First-principles data

compound & symmetry & case & functional & volume [Å³ per atom] & lab value \\
\hline
AuScGe & P6_3mc & (0001) biaxial strain, ε = -1% & PBEsol & 18 & unstrained AuScGe (P63mc): volume = 18.34 Å³/atom (diffraction) \\